Simulation summary

[GGA-PBEsol] half-Heusler ScNiSb (remark: without LO-TO splitting): highest optical phonon frequency at Γ = 247 cm-1
[PET-OMAD-S (machine-learned potential)] WC-type MoC (remark: without LO-TO splitting): highest optical phonon frequency at Γ = 589 cm-1
[DFT-LDA] alpha-GeTe [R3m, no. 160], +2% biaxial strain in the (11-20) plane: strain-induced change in total energy = 6.588 meV per atom, mean biaxial stress (tension positive) = 1.883 GPa
[GGA-PBE] GeSiC2 [R3m], +2.4% biaxial strain in the (0001) plane, other dimensions held: computed E_g (direct) = 1.718 eV
[MACE-MPA-0 (machine-learned potential)] LiZnGe [P6₃mc, no. 186]: B_0 = 47 GPa
[PET-OMAD-S (machine-learned potential)] 3C-SiC: atomic volume = 10.3 A^3/atom; vs experimental value: volume = 10.35 Å³/atom (diffraction)
[vdW-DF-C09] Ti₂CSn [P6₃/mmc, no. 194], on the lattice of Ti2CGe: density of states N(E) averaged over approximately E_F ± 0.2 eV = 0.373 states/eV per atom
[r2SCAN meta-GGA] c-BP, at 20 GPa: hole conductivity effective mass (directional harmonic mean) = 0.260 mₑ